DFT results

compound  space group  system  experiment  functional  remark  result
V$_2$Cl$_3$Br$_3$  -  2D form  -  DFT (LDA)  doubtful  calculated largest spacing between adjacent energy levels near the Fermi level 1.180 eV
GaAlO$_3$  R3c  -  GaAlO3 (alloy, R-3c): band gap = 6.45 eV (film, XPS energy-loss onset)  DFT (r2SCAN)  -  calculated largest spacing between adjacent energy levels near the Fermi level 4.805 eV; calculated occupied-unoccupied gap 4.805 eV
Si$_3$CO$_8$  C2  indium at the silicon position (site 2 of 2), 1/12 substitution  -  DFT-PBEsol  -  calculated largest spacing between adjacent energy levels near the Fermi level 4.570 eV; calculated occupied-unoccupied gap 0.022 eV
HInO2  Pmn21  neutral F interstitial, 32-atom cell  HInO2 (Pmn21): optical gap = 3.7 eV (at an unstated temperature, by diffuse reflectance, on a powder)  HSE06+D3(BJ)  -  calculated largest spacing between adjacent energy levels near the Fermi level 1.683 eV; calculated occupied-unoccupied gap 1.669 eV; total spin magnetic moment of the cell 1 Bohr magnetons; highest spin moment of any atom 0.337 Bohr magnetons
SiGe  R3m  -  Si0.5Ge0.5 (alloy, amorphous): optical gap = 1.43 eV (film, hydrogenated a-Si,Ge:H, about 50 at.% Ge, magnetron sputtered, Tauc plot)  WC  -  calculated largest spacing between adjacent energy levels near the Fermi level 0.381 eV; calculated occupied-unoccupied gap 0.381 eV
wurtzite zinc selenide  P6$_3$mc  bismuth at the selenium position, doped at 1 in 18, biaxially strained by +0.75% in the (0001) plane  undoped ZnSe (wurtzite, P63mc): band gap = 2.79 eV (0 K)  revPBE+D3(BJ)  doubtful: the moment doesn't fit the electron count, so bands are partly filled on this k-mesh  calculated largest spacing between adjacent energy levels near the Fermi level 0.775 eV; calculated occupied-unoccupied gap 0.000 eV
Mg$_6$S$_5$Se  P3m1  arsenic at the selenium position, 1/4 substitution  -  DFT (LDA)  doubtful: the moment doesn't fit the electron count, so bands are partly filled on this k-mesh  calculated largest spacing between adjacent energy levels near the Fermi level 1.751 eV; calculated occupied-unoccupied gap 0.000 eV
Li$_2$Sr$_2$CTe  Pmn2$_1$  neutral lithium monovacancy (11-fold site), 24-atom simulation cell  -  DFT-PBEsol  doubtful: the moment doesn't fit the electron count, so bands are partly filled on this k-mesh  calculated largest spacing between adjacent energy levels near the Fermi level 0.355 eV; calculated occupied-unoccupied gap 0.000 eV
HfZr$_2$TiO$_8$  Cmm2  neutral hydrogen interstitial, 24-atom simulation cell  -  DFT-PBE  doubtful  calculated largest spacing between adjacent energy levels near the Fermi level 3.162 eV
Cd$_2$Zn$_3$S$_5$  Cm  copper at the zinc position (site 2 of 3), 1/9 substitution  -  r2SCAN+rVV10  -  calculated largest spacing between adjacent energy levels near the Fermi level 1.651 eV; calculated occupied-unoccupied gap 0.000 eV
beta-silicon nitride  -  aluminum at the silicon position, 1/12 substitution  undoped Si3N4 (amorphous): band gap = 5.0 eV (298 K)  DFT (LDA)  doubtful: the moment doesn't fit the electron count, so bands are partly filled on this k-mesh  calculated largest spacing between adjacent energy levels near the Fermi level 4.157 eV; calculated occupied-unoccupied gap 0.000 eV
elpasolite-type Cs$_2$AgInF$_6$  -  -  -  PBEsol0  -  calculated largest spacing between adjacent energy levels near the Fermi level 4.652 eV; calculated occupied-unoccupied gap 4.652 eV